{"formula": "monoclinic B₃HN₂O", "sg": "Cm", "xc": "r²SCAN+rVV10", "net spin moment [Bohr magnetons per atom]": 0.00}
{"formula": "trigonal Cu₂KSb₂Sr", "sg": "P-3m1", "xc": "r²SCAN+rVV10", "volume per atom [A^3/atom]": 27.4}
{"formula": "orthorhombic AlN₂Sc", "sg": "Pna2₁", "xc": "DFT (r2SCAN)", "maximum thickness-extensional electromechanical coupling k_t² [%]": 29.3, "highest longitudinal piezoelectric charge constant [pC/N]": 47.4, "maximum longitudinal piezoelectric stress coefficient [C m⁻²]": 3.03, "max. clamped-film piezoelectric constant e31,f [C m⁻²]": 3.58, "g33,max [mV m/N]": 154.0, "maximum energy harvesting figure of merit e31,f²/ε [GPa]": 66.1}
{"formula": "tetragonal SeTa₂", "sg": "P4/nmm", "xc": "DFT (r2SCAN)", "formation energy per atom [eV atom⁻¹]": -0.53}
{"formula": "V2B2C", "sg": "R-3m", "case": "double counting: fixed, kelvin: 600", "xc": "r²SCAN+DMFT at 600 K with a fixed double counting, paramagnetic", "DMFT-calculated electronic gap of the paramagnet [eV]": 0.0, "DMFT mass renormalization": 1.23}
{"formula": "cubic Ca₂HgSi", "sg": "Fm-3m", "xc": "hybrid DFT (HSE06)", "theoretical direct band gap [eV]": 0.11}
{"formula": "Ba3Nb4O12", "sg": "Im-3m", "case": "spin-orbit: if heavy", "xc": "DFT (r2SCAN)", "r2SCAN resistivity of a square wire of width 8 nm at room temperature, including any spin-orbit correction [micro-ohm cm]": 35.6}
{"formula": "orthorhombic F₄HP", "sg": "Fmm2", "xc": "hybrid DFT (HSE06)", "theoretical direct band gap [eV]": 9.33}
{"formula": "SnGeTe2", "sg": "R3m", "xc": "hybrid DFT (HSE06)", "HSE06 minimum same-k energy spacing from the lowest conduction band to the next near the conduction band minimum (up to 5 eV) [eV]": 0.18}
{"formula": "orthorhombic CuKS₃Th", "sg": "Cmcm", "xc": "r²SCAN+rVV10", "crystallographic density Dx [g/cc]": 4.88, "decomposition energy ΔEd (compound minus competing phases) [meV/atom]": -19, "cohesive energy [eV atom⁻¹]": 5.11}
{"formula": "ZrTa2N", "sg": "P4/nmm", "xc": "DFT (r2SCAN)", "volume per atom [A^3/atom]": 15.4}
{"formula": "β-cristobalite-type GeO2", "sg": "I-42d", "case": "temperature: 300", "xc": "Boltzmann equation in the hybrid HSE06", "Tr(κph)/3 at room temperature at the HSE06 level [W/mK]": 10.2, "lowest directional lattice thermal conductivity at room temperature from the Boltzmann transport equation with HSE06 [W/mK]": 8.01, "lattice thermal conductivity anisotropy ratio κ_max/κ_min at room temperature (BTE, HSE06)": 1.41, "mean ratio of phonon linewidth to phonon frequency at room temperature from the Boltzmann equation with HSE06 force constants [%]": 1.84, "κC/(κP + κC) at room temperature (phonon BTE, HSE06) [%]": 1.98, "experimental value": "GeO2 (P42/mnm): thermal conductivity = 52.9 W/(m K) (film, 1100 nm, along c, 300 K, time-domain thermoreflectance)"}
{"formula": "Na4CoGa3O8", "sg": "R-3m", "xc": "r²SCAN+rVV10", "bulk modulus K [GPa]": 145}
{"formula": "rhombohedral MgPtS₃", "sg": "R-3", "xc": "r²SCAN+rVV10", "volume per atom [A^3/atom]": 18.5}
{"formula": "chernovite (AsO₄Y)", "xc": "PBEsol, quasi-harmonic to first order", "PBEsol coefficient of linear thermal expansion (CLTE) at room temperature, averaged over the three axes [ppm/K]": 3.8, "mean linear CTE (300–1000 K, PBEsol) [ppm/K]": 5.0, "GGA-PBEsol mean Grüneisen coefficient at room temperature": 0.63, "(∂P/∂T)_V at room temperature from PBEsol [MPa/K]": 1.48}
{"formula": "tetragonal BeCu₂Se₄Si", "sg": "I-42m", "xc": "DFT (r2SCAN)", "pressure coefficient dν/dP of the highest optical mode at Γ [cm⁻¹ per GPa]": 8.38, "mode Grüneisen parameter of the highest-frequency zone-center phonon": 1.26, "Raman pressure coefficient ∂ω/∂p (highest-frequency Raman line) [cm⁻¹ per GPa]": 8.38, "minimum Grüneisen parameter of zone-center modes above 50 cm⁻¹": -0.42, "bulk modulus B under hydrostatic conditions [GPa]": 76, "maximum phonon frequency ω_max at the Gamma point (no NAC) [1/cm]": 506}